Simulation summary

crystal & symmetry & system & theory & volume [Å³ per atom] & experimental value \\
\hline
rhombohedral MgCd$_3$SSe$_3$ & R3m & - & GGA-PBEsol & 26.7 & - \\
GaAlN2 & P-4m2 & at 5 GPa & PET-MAD-S 1.6+D3(BJ) (machine-learned potential) & 10.5 & - \\
MnGaGe & P4/nmm & -2.4% biaxial strain in the (100) plane & PET-OMat-S (machine-learned potential) & 14.8 & - \\
tetragonal LaAuGa$_6$ & P4/mmm & - & PET-OMAD-S (machine-learned potential) & 19.4 & - \\
trigonal In$_2$AlNSb$_2$ & P3m1 & - & r²SCAN-L & 26.1 & - \\
gamma-CsPbI$_3$ & Pnma & - & MACE-MPA-0 (machine-learned potential) & 48.7 & volume 44.51 Å³/atom (295 K, diffraction) \\
rhombohedral Cd$_2$Zn$_4$S$_5$Se & R3m & - & vdW-DF3-opt1 & 21.7 & - \\
orthorhombic ZrTiN$_2$ & Pmmn & - & r2SCAN meta-GGA & 10.9 & - \\
Na2AcLuTe4 & P2/m & - & r2SCAN meta-GGA & 34.0 & - \\
trigonal Ge$_5$Si$_2$C & P3m1 & +1.5% [11$\bar{2}$0] uniaxial strain & r2SCAN meta-GGA & 19.5 & - \\
cubic CdAuSn & F$\bar{4}$3m & - & SevenNet-0 (machine-learned potential) & 24.6 & - \\
D019 WCo$_3$ & - & -2% equibiaxial strain in (0001) & r2SCAN meta-GGA & 11.0 & unstrained WCo3 (P63/mmc): volume 11.69 Å³/atom (diffraction) \\
trigonal Ga$_4$Te$_3$Se & P3m1 & at p = 4.5 GPa & r²SCAN+D3(BJ) & 25.8 & - \\
trigonal HfTiVN$_3$ & P3m1 & - & r2SCAN meta-GGA & 10.0 & - \\
rhombohedral Zr$_5$SiN$_8$ & R$\bar{3}$m & - & PET-OMat-S (machine-learned potential) & 12.9 & - \\
trigonal RbKPtC$_2$ & P3m1 & - & HSE06 hybrid DFT & 25.5 & - \\